Simulation summary

1. Ag2MgMoSe4 (space group I-4): r2SCAN (remark: not the ground state) second-order elastic constant C33 59.78 GPa, second-order elastic constant C44 15.16 GPa, highest spin moment of any atom 1.454 Bohr magnetons, VRH Poisson's ratio 0.395, longitudinal acoustic velocity (polycrystalline average) 3.629 km s⁻¹, vt (polycrystal) 1.512 km s⁻¹
2. LiS (space group P6_3/mmc): HSE06 electron band mass 0.54 m₀
3. NSr (space group C2/m), +6.75% shear strain between [100] and [010]: CHGNet 0.3.0 (machine-learned potential) strain energy per atom 0.554 meV per atom, stress in shear 0.197 GPa
4. Ga3Hf2 (space group Cmcm), +1.5% uniaxial strain along [010]: r2SCAN D(E) averaged from about 0.2 eV below to about 0.2 eV above EF 0.310 states/eV per atom
5. BFe (space group Cmcm), +1.5% uniaxial strain along [010], other dimensions held: TPSS D(E) averaged from about 0.2 eV below to about 0.2 eV above EF 0.686 states/eV per atom, Fermi velocity averaged over the Fermi surface 3.094 10⁵ m/s, spin polarization around the Fermi energy -43.96 %, highest spin moment of any atom 1.565 Bohr magnetons [measured: unstrained BFe (Pnma): ordered moment = 1.1 μB (for Fe, 4 K, magnetisation)]
6. Mo5NiPtTi (space group Pmm2): EAM (force field) atomic volume 16 Å³ per atom
7. Cu2HgSSe3Sn (space group Cm): PBEsol formation energy -0.3 eV atom⁻¹
8. Mn4CoPtNi4 (space group P4/m), +3% biaxial strain in the (001) plane, other dimensions held: PBEsol (remark: not the ground state) D(E) averaged from about 0.2 eV below to about 0.2 eV above EF 1.011 states/eV per atom, spin polarization around the Fermi energy 15.29 %, highest spin moment of any atom 3.227 Bohr magnetons, strain energy per atom 21.49 meV per atom, average in-plane normal stress (+ tensile, − compressive) 8.961 GPa
9. TlKIn2O2 (space group Cm), at 8 GPa: r2SCAN atomic volume 19 Å³ per atom
10. Co3Fe2Mn2 (space group Cm): MACE-MPA-0 (machine-learned potential) lowest optical-branch frequency at the BZ center (negative for an imaginary mode) 60.96 1/cm
11. YGeTaO6 (space group P312): PBEsol atomic volume 12 Å³ per atom
12. C2CdPbZr4 (space group P-6m2): PET-MAD-S 1.6 (machine-learned potential) second-order elastic constant C44 35.09 GPa, VRH Poisson's ratio 0.271, longitudinal acoustic velocity (polycrystalline average) 4.638 km s⁻¹, vt (polycrystal) 2.598 km s⁻¹, θD^el 325.3 K